Simulation summary

In experiments on Ga2AlN3 (alloy, P63mc), the band gap is 4.09 eV (film, photoluminescence peak). At the DFT-PBEsol level, trigonal gallium aluminum nitride Ga2AlN3 (P3m1) (uniaxial strain ∥ [0001]: +3%) shows a calculated E_g of 2.0 eV.
Experimentally, unstrained RuO2 (rutile, P42/mnm) has a band gap of 0 eV (metallic, no gap). According to DFT-HSE06, RuO2 (P42/mnm) (+1% biaxial strain in the (110) plane) has a calculated E_g of 0.0 eV.
According to rev-vdW-DF2, In3Ga5Sb8 (R3m) has a calculated E_g of 0.0 eV.
According to DFT-HSE06, orthorhombic yttrium nickel silicide YNi3Si2 (Cmmm) has a calculated E_g of 0.0 eV.